Computed values

AgCu₂Ga (space group F-43m, #216) by GGA-PBE => volume 14 Å³/atom
hexagonal InGaO₃ (space group P6₃/mmc, #194) by DFT-LDA => volume 11 Å³/atom; vs experiment: volume = 11.42 Å³/atom (diffraction)
AlSc2N3 (space group Immm) by PET-OMat-S (machine-learned potential) => formation energy -1.6 eV/atom
SnGeO₄ (space group Pmn2₁, #31), uniaxial strain ε = +1% along [100] by GGA-PBEsol => lattice constant a 3.096 Å, lattice constant b 9.203 Å, lattice constant c 4.559 Å, density 6.529 g/cm³, mean distance to the nearest neighbour 1.941 Å, shortest distance from Sn to its first shell of neighbours 2.033 Å
SnTe₂ (space group P6₃mc, #186) by SevenNet-l3i5 (machine-learned potential) (remark: doubtful: it includes the strain energy of another functional's geometry) => formation energy -0.1 eV/atom
Mg₂GeSnN₄ (space group Pc, #7), (001) plane strained biaxially by +2% by MACE-MPA-0 (machine-learned potential) => volume 14 Å³/atom
51R-SiC (space group R3m, #160), uniaxial strain ε = -0.75% along [0001] by r2SCAN+rVV10 => computed band gap 2.3 eV; vs experiment: unstrained SiC (P63mc): band gap = 3.33 eV (optical)
vacancy-ordered double perovskite Cs₂ZrI₆, (001) plane strained biaxially by -1.6% by DFT-LDA => volume 39 Å³/atom
Ga4NPAs2 (space group Ama2) by GGA-PBEsol => formation energy -0.3 eV/atom
HfPtSe₂Te₂, ultrathin sheet, biaxial in-plane strain ε = +1.5% by rSCAN => energy relative to the unstrained cell 3.911 meV/atom, mean in-plane stress, positive in tension 1.084 N/m
La₃TiAl₂O₉ (space group P4/mmm, #123) by GGA-PBEsol (remark: doubtful: it includes the strain energy of another functional's geometry) => formation energy -3.5 eV/atom
KLaZr₂O₆ (space group I-42m, #121), (100) plane strained biaxially by +1.5% by GGA-PBE => hole mass (harmonic mean over directions) 1.333 m_e
antiperovskite Sc₃AlC (space group Pm-3m, #221), in the unit cell of Sc₃GaC by PET-OMat-S (machine-learned potential) => bulk modulus 104 GPa
NiPt (space group P-6m2, #187), in the unit cell of NiAg by DFT-LDA => mean distance to the nearest neighbour 2.643 Å, mean distance from the Pt site to its 12 nearest neighbours 2.650 Å
L12 Pt₃Ni (space group Pm-3m, #221) by GGA-PBE (remark: not the ground state) => lattice constant a 3.876 Å, density 18.36 g/cm³, mean distance to the nearest neighbour 2.741 Å
Ge₂ZrTiO₆ (space group Fm-3m, #225) by GGA-PBEsol => mean electron effective mass 0.27 m_e